triclinic VNbNaScO7 [P1, no. 1]
functional: DFT-r2SCAN
remark: doubtful
electron effective mass: 4.18 m_e

(10-11)-oriented rhombohedral Fe7V6 surface [R-3m, no. 166], film 7.8 angstroms in thickness
functional: DFT-r2SCAN
remark: doubtful
density of states within about 0.2 eV of the Fermi level: 0.808 states/eV per atom
spin polarisation near the Fermi level: -6.42 %
largest spin moment on one atom: 3.217 μB

Pd8AuIn2 [C2/m], (001) surface, 12.1 Å film
functional: HISS
density of states within about 0.2 eV of the Fermi level: 0.298 states/eV per atom

6H-Ta2Ba4O9 [P6_3/m, no. 176], tin on the tantalum site, 1/4 substitution
functional: DD-RSH-CAM
theoretical widest gap near the Fermi level: 4.806 eV
theoretical gap between filled and empty levels: 1.264 eV
net spin moment of the cell: 1 μB
largest spin moment on one atom: 0.325 μB

delafossite InAgO2 [R-3m, no. 166], selenium on the silver site, 1/16 substitution
functional: DFT-r2SCAN
lattice constant a: 3.283 Å
lattice constant c: 18.97 Å
mean distance from the doped site to its 2 nearest neighbours: 2.076 Å
change in volume per atom: 0.043 %

rhombohedral HgNiF6 [R-3, no. 148], neutral lithium in an interstitial position, cell size N_atoms = 32
functional: DFT-r2SCAN
net spin moment of the cell: 1 μB
largest spin moment on one atom: 0.351 μB

monoclinic Ge3BiGaTe6 [Cm, no. 8]
functional: r2SCAN+rVV10
remark: doubtful: the average over energy may be far from the value at the Fermi level itself, and can even change the other way
density of states within about 0.4 eV of the Fermi level: 0.323 states/eV per atom

trigonal Zn3Be3SeTe5 [P3m1, no. 156], boron on the beryllium site (site 1 of 3), 1/9 substitution
functional: DFT-PBEsol
remark: doubtful
net spin moment of the cell: 0.250 μB
largest spin moment on one atom: 0.049 μB

TiRhAs [F-43m]
functional: DFT-HSE06
volume: 16.5 Å³/atom
experiment: TiRhAs (Pnma): volume = 14.88 Å³/atom (diffraction)

ZrPtIn [F-43m], Co substituting for Pt, 1 in 8
functional: DFT-r2SCAN
remark: doubtful: the average over energy may be far from the value at the Fermi level itself, and can even change the other way
density of states within about 0.4 eV of the Fermi level: 1.193 states/eV per atom

monoclinic Zn5CdSe3Te3 [Cm, no. 8], sulfur on the selenium site (site 2 of 3), 1/9 substitution
functional: DFT-r2SCAN
lattice constant a: 15.66 Å
lattice constant b: 4.208 Å
lattice constant c: 9.962 Å
mean distance from the doped site to its 4 nearest neighbours: 2.458 Å
change in volume per atom: -0.743 %

Co5Pd3 [P3m1], (11-20) surface, 5.2 Å film
functional: HISS
remark: doubtful: the run may have ended in a false, metastable or unconverged electronic or spin state
magnetic moment: 1.43 μB/atom